PbGeO₄ (P2₁/c, #14) was studied in r2SCAN meta-GGA, where its frequency of the highest optical mode at Γ in the computed cell equals 715.4 cm-1.

Within DFT-LDA, Si3Ge2Sn (Imm2) is found to have a m_e* of 0.26 m_e.

Within GGA-PBEsol, CsAlMo2O8 (P-3m1) is found to have a formation energy of -2.32 eV/atom.

Cd6SSeTe4 (P3m1) was studied in PET-MAD-S 1.6 (machine-learned potential), where its cell volume per atom equals 32.3 Å3/atom.

Sc2GaAlN4 (P3m1) was studied in PET-OMAD-S (machine-learned potential), where its elastic constant C44 equals 58.51 GPa, its Poisson's ratio (Voigt–Reuss–Hill average) equals 0.332, its longitudinal sound velocity v_l (polycrystalline) equals 7.708 km/s, its transverse acoustic velocity v_T in polycrystalline form equals 3.869 km/s and its Debye temperature Θ_D from the average sound velocity equals 556.8 K.

Within r2SCAN meta-GGA, ordered HgS₀.₅Se₀.₅ (Pmn2₁, #31) (constrained to the Cd₂SSe lattice) is found to have a mean NN distance of 2.569 Å and a mean bond length between the Hg site and its 4 nearest neighbours of 2.601 Å.

Fe₂IrAl₃ (P4/mmm, #123) was studied in HSE06 hybrid DFT, where its net spin moment equals 0.77 μ_B/atom.

Al₃PAsSb (Cm, #8) was studied in optPBE-vdW, where its cell volume per atom equals 24.8 Å3/atom.

ordered Cd₀.₇₅Zn₀.₂₅Se (Amm2, #38) ([010], [100] shear strain component = +3.6%) was studied in GGA-PBEsol, where its elastic strain energy equals 1.114 meV per atom and its shearing stress (τ) equals 0.373 GPa.

Mn₈C₃N (C2/m, #12) was studied in HSE06 hybrid DFT (remark: doubtful), where its theoretical band gap E_g equals 0.00 eV.

BaFeO₃ (Pm3̄m, #221) ((001) biaxial strain, ε = -1.5%) was studied in GGA-PBEsol, where its cell volume per atom equals 11.5 Å3/atom. In experiments on unstrained BaFeO3 (R3m), the volume is 13.08 Å³/atom (293 K, diffraction).

Within MACE-MPA-0 (machine-learned potential), Cd₆Te₅Se (Cm, #8) (+2.25% (010) biaxial strain, out-of-plane dimension fixed) is found to have an elastic strain energy of 8.353 meV per atom and a mean in-plane stress (negative in compression) of 1.603 GPa.

Within MEAM (force field), fluorite-type PtAl₂ (-3.6% uniaxial deformation along [001]) is found to have a wavenumber of the lowest-lying optical phonon at the Brillouin zone centre (negative if imaginary) of 301.7 cm-1.

V₃Mo₂ (R3̄m, #166) (-1.5% uniaxial deformation along [0001]) was studied in GGA-PBEsol, where its electronic DOS in a window of about ±0.2 eV centered on the Fermi energy equals 0.922 states/eV per atom, its elastic strain energy equals 1.401 meV per atom and its σ_uniaxial (tensile > 0) equals -1.735 GPa.

Within HSE06 hybrid DFT, Ba₂VO₄ (I4/mmm, #139) ((100) biaxial strain, ε = +2%) is found to have a wavenumber of the lowest-lying optical phonon at the Brillouin zone centre (negative if imaginary) of -171.8 cm-1.

Within DFT-LDA, Ba₃B₂Sn₃O₁₂ (P6̄2m, #189) (remark: doubtful) is found to have a hole effective mass (harmonic mean over directions) of 2.323 m_e.

Within LAK, CsScTe₂ (R3̄m, #166) is found to have a hole effective mass (harmonic mean over directions) of 0.339 m_e.

Within vdW-DF-cx, CaZnO₂ (P3₁21, #152) (remark: without LO-TO splitting) is found to have a highest phonon wavenumber at q = 0 (without LO–TO splitting) of 610 cm-1.

Within GGA-PBEsol, RbZnP (P6₃/mmc, #194) (constrained to the KZnP lattice) (remark: without LO-TO splitting) is found to have a highest phonon wavenumber at q = 0 (without LO–TO splitting) of 334 cm-1.

PtSSe (P3m1, #156) (under 6 GPa) was studied in r2SCAN+D3(BJ), where its theoretical band gap E_g equals 0.00 eV.

LaAuO₂ (R3̄m, #166) was studied in r2SCAN meta-GGA (remark: without LO-TO splitting), where its highest phonon wavenumber at q = 0 (without LO–TO splitting) equals 638 cm-1.

Sn₂Si₃Se₆ (C2, #5) was studied in r2SCAN meta-GGA, where its mean bond length between the Si site and its 6 nearest neighbours equals 2.733 Å.

monoclinic Ba₂BiTaO₆ was studied in r2SCAN meta-GGA, where its wavenumber of the lowest-lying optical phonon at the Brillouin zone centre (negative if imaginary) equals 55.88 cm-1.

Within MACE-MPA-0 (machine-learned potential), HfAuAl (Amm2) is found to have a frequency of the highest optical mode at Γ in the computed cell of 341.6 cm-1.